CsErCdTe3 (Cmcm): theory against experiment

Volume: calculated: HSEsol 36.22 Å³/atom; r2SCAN+rVV10 36.44 Å³/atom; r2SCAN 37.88 Å³/atom; PBE 38.77 Å³/atom; SevenNet-l3i5 (machine-learned potential) 38.96 Å³/atom; HSE06+D3 34.46 Å³/atom; PBEsol 36 Å³/atom | measured: 36.59 Å³/atom (293 K, diffraction)
Density: calculated: PBE 5.68 g/cm³; HSE06+D3 6.39 g/cm³; PBEsol 6.114 g/cm³; HSEsol 6.08 g/cm³; r2SCAN+rVV10 6.04 g/cm³; r2SCAN 5.81 g/cm³ | measured: 6.016 g/cm³ (orthorhombic, calculated from X-ray cell)